{"formula": "Zr3S4Te2", "sg": "#164", "xc": "DFT (LDA)", "D(E) averaged from about 0.2 eV below to about 0.2 eV above E_F [states/eV per atom]": 0.267}
{"formula": "rhombohedral perovskite lanthanum aluminate", "xc": "B3LYP", "calculated VBM–CBM gap [eV]": 5.83, "experiment": "band gap 5.6 eV (single crystal, optical measurement)"}